At the DFT (r2SCAN) level, wurtzite AlN with Sr on 25% of the cation sites and Sn on 25% of the cation sites (stress-free, one quasi-random Al24Sr12Sn12N48 cell) (remark: not checked against measurements) shows a unit-cell edge length a of 3.442 angstrom and a unit-cell dimension along the c axis of 5.408 angstrom.
According to DFT (r2SCAN), polar orthorhombic (Pca21) HfO2 with Sr on 6.25% of the cation sites and Nb on 12.5% of the cation sites (stress-free, one quasi-random Hf26Nb4Sr2O64 cell) (remark: not checked against measurements) has a unit-cell edge length a of 5.271 angstrom, a b-axis length of 5.046 angstrom and a unit-cell dimension along the c axis of 5.104 angstrom.
According to DFT (LDA), w-Zn₀.₆₇Mg₀.₃₃O with 4.17% Si and 4.17% compensating vacancies on the cation sublattice (0 GPa, Zn₂₈Mg₁₆Si₂O₄₈ quasirandom supercell, single configuration) (remark: not checked against measurements) has a unit-cell edge length a of 3.201 angstrom and a unit-cell dimension along the c axis of 5.085 angstrom.
At the r2SCAN+rVV10 level, sphalerite-structure Zn₀.₆₇Mg₀.₃₃O:Ca (4.17 at.% of cations) (0 GPa, Zn₃₀Mg₁₆Ca₂O₄₈ quasirandom supercell, single configuration) (remark: not checked against measurements) shows a unit-cell edge length a of 4.566 angstrom.
According to DFT (LDA), In-doped rocksalt Zn₀.₆₇Mg₀.₃₃O with In on 4.17% of cation sites and charge-compensating cation vacancies on 2.08% (0 GPa, Zn₂₉Mg₁₆In₂O₄₈ quasirandom supercell, single configuration) (remark: not checked against measurements) has a unit-cell edge length a of 4.213 angstrom.
According to DFT (r2SCAN), cubic rocksalt (B1) GaN with zinc and tungsten substituting 25% and 8.33% of the cations, respectively (0 GPa, Ga₃₂Zn₁₂W₄N₄₈ quasirandom supercell, single configuration) (remark: not checked against measurements) has a unit-cell edge length a of 4.283 angstrom.
At the DFT (PBEsol) level, AlN, layered hexagonal, buckling suppressed by constraint, cation-site dopants Ca (16.7%) and Si (16.7%) (lattice-matched in plane to wurtzite (0001), biaxially strained by -2%, one SQS supercell (Al₃₂Ca₈Si₈N₄₈)) (remark: not checked against measurements) shows a unit-cell edge length a of 3.124 angstrom and a unit-cell dimension along the c axis of 5.140 angstrom.
According to r2SCAN+rVV10, zinc blende Al0.67Sc0.33N with Zn on 4.17% of the cation sites and O on 4.17% of the anion sites (stress-free, one quasi-random Al30Sc16Zn2N46O2 cell) (remark: not checked against measurements) has a unit-cell edge length a of 4.537 angstrom.
According to DFT (LDA), Pca2₁ ZrO₂ with Zn on 6.25% and W on 6.25% of the cation sites (0 GPa, Zr₂₈Zn₂W₂O₆₄ quasirandom supercell, single configuration) (remark: not checked against measurements) has a unit-cell edge length a of 5.202 angstrom, a b-axis length of 4.993 angstrom and a unit-cell dimension along the c axis of 5.018 angstrom.
According to DFT (PBEsol), zinc blende GaN with Li on 12.5% of the cation sites and Hf on 25% of the cation sites (stress-free, one quasi-random Ga30Hf12Li6N48 cell) (remark: not checked against measurements) has a unit-cell edge length a of 4.618 angstrom.
According to DFT (LDA), MgO:Zn (rock salt, 4 Zn_Mg in 16 f.u.) (one quasi-random cell, stress-free, space group Fmm2, pseudocubic axes a ≤ b ≤ c) (remark: not checked against measurements) has a unit-cell edge length a of 4.176 angstrom, a cell length b of 4.176 angstrom, a length of lattice vector c of 4.176 angstrom and a formula-unit volume of 18.20 Å³.
According to RPBE, CdS (F-43m) has a lattice parameter along the a axis of 6.008 angstrom. When it is measured, a = 5.83 Å (zincblende, 300 K).
According to DFT (r2SCAN), rock salt ZnO with Na on 8.33% of the cation sites and In on 8.33% of the cation sites (stress-free, one quasi-random Zn40Na4In4O48 cell) (remark: not checked against measurements) has a unit-cell edge length a of 4.322 angstrom.
At the r2SCAN+rVV10 level, calcium-doped ZnO, hexagonal BN-like polymorph with planarity enforced, 8.33% cation-site doping (lattice-matched in plane to wurtzite (0001), biaxially strained by +1%, one SQS supercell (Zn₄₄Ca₄O₄₈)) (remark: not checked against measurements) shows a unit-cell edge length a of 3.304 angstrom and a unit-cell dimension along the c axis of 4.771 angstrom.
According to r2SCAN+rVV10, GaN, layered hexagonal, buckling suppressed by constraint, cation-site dopants Be (8.33%) and Si (8.33%) (0 GPa, Ga₄₀Be₄Si₄N₄₈ quasirandom supercell, single configuration) (remark: not checked against measurements) has a unit-cell edge length a of 3.235 angstrom and a unit-cell dimension along the c axis of 4.705 angstrom.
According to DFT (PBEsol), layered hexagonal (held flat) AlN with Zn on 16.7% of the cation sites and Hf on 16.7% of the cation sites (clamped to the wurtzite phase's (0001) plane at +1% biaxial strain, one quasi-random Al32Zn8Hf8N48 cell) (remark: not checked against measurements) has a unit-cell edge length a of 3.251 angstrom and a unit-cell dimension along the c axis of 4.544 angstrom.
According to DFT (r2SCAN), AlN, layered hexagonal, buckling suppressed by constraint, cation-site dopants Zn (8.33%) and Hf (8.33%) (lattice-matched in plane to wurtzite (0001), biaxially strained by 0%, one SQS supercell (Al₄₀Zn₄Hf₄N₄₈)) (remark: not checked against measurements) has a unit-cell edge length a of 3.166 angstrom and a unit-cell dimension along the c axis of 4.544 angstrom.
According to DFT (LDA), Al₀.₆₇Sc₀.₃₃N, layered hexagonal, buckling suppressed by constraint, cation-site dopants Zn (2.08%) and Hf (2.08%) (0 GPa, Al₃₀Sc₁₆HfZnN₄₈ quasirandom supercell, single configuration) (remark: not checked against measurements) has a unit-cell edge length a of 3.417 angstrom and a unit-cell dimension along the c axis of 4.255 angstrom.
According to DFT (LDA), layered hexagonal Zn₀.₆₇Mg₀.₃₃O with its layers held flat and S on 8.33% of the anion sites (0 GPa, Zn₃₂Mg₁₆O₄₄S₄ quasirandom supercell, single configuration) (remark: not checked against measurements) has a unit-cell edge length a of 3.439 angstrom and a unit-cell dimension along the c axis of 4.450 angstrom.
At the DFT (r2SCAN) level, zinc blende Zn0.67Mg0.33O with La on 4.17% of the cation sites and compensating vacancies on 2.08% of the cation sites (stress-free, one quasi-random Zn29Mg16La2O48 cell) (remark: not checked against measurements) shows a unit-cell edge length a of 4.585 angstrom.
At the DFT (r2SCAN) level, layered hexagonal (held flat) GaN with Ca on 16.7% of the cation sites and Hf on 16.7% of the cation sites (clamped to the wurtzite phase's (0001) plane at +2% biaxial strain, one quasi-random Ga32Ca8Hf8N48 cell) (remark: not checked against measurements) shows a unit-cell edge length a of 3.422 angstrom and a unit-cell dimension along the c axis of 4.857 angstrom.
At the DFT (LDA) level, a MgO/ZnO superlattice (rock salt, (001) orientation) (3/1 cation monolayers per period, no external stress, P4/mmm phase, a ≤ b in pseudocubic notation) (remark: not checked against measurements) shows a unit-cell edge length a of 4.179 angstrom, a cell length b of 4.179 angstrom, a length of lattice vector c of 4.173 angstrom and a formula-unit volume of 18.22 Å³.
At the DFT (r2SCAN) level, Nb7B4C4 (Immm) (axes a < b < c) shows a lattice parameter along the a axis of 3.148 angstrom, a b-axis length of 3.225 angstrom and a length of lattice vector c of 32.300 angstrom. Experimentally, it has a = 3.154, b = 3.217, c = 32.261 Å (diffraction, on the paper's own axes).
At the r2SCAN+rVV10 level, rutile TiO2 with 2 Ga for Ti and 1 O vacancy in 8 formula units (lowest arrangement found, (101) film clamped to the lattice of IrO2, space group P1, the ideal rutile cell's axes) (remark: not checked against measurements; for one orientation of the dopants; the film keeps a shear from its dopants' order) shows a unit-cell edge length a of 4.620 angstrom, a cell length b of 4.475 angstrom and a length of lattice vector c of 2.985 angstrom.